formula	symmetry	system	experiment	theory	volume per atom [Å³ per atom]
In$_{0.9}$Y$_{0.1}$TaO$_{4}$	P2/c, monoclinic	chemically disordered alloy	-	r2SCAN	12.2
orthorhombic Ca$_{3}$VN$_{3}$	Cmcm, orthorhombic	-	volume 16.04 Å³/atom (diffraction)	r2SCAN	15.8
ScTaN2	P63/mmc	-	-	r2SCAN	10.7
Fe$_{0.25}$Ni$_{0.75}$CO$_{3}$	R$\bar{3}$c, rhombohedral	chemically disordered alloy	-	r²SCAN+U	9.2
chalcopyrite ZnSnP$_{2}$	I$\bar{4}$2d, tetragonal	-	-	r2SCAN	22.6
Cu2Cd0.625Zn0.375GeS4	Pmn21	random alloy	-	r2SCAN	19.3
NbVCAs	P6$_{3}$/mmc, hexagonal	chemically disordered alloy	-	r2SCAN	13.1
Sr2Nb2O7	Cmc21	-	volume 13.58 Å³/atom (diffraction)	r2SCAN	13.9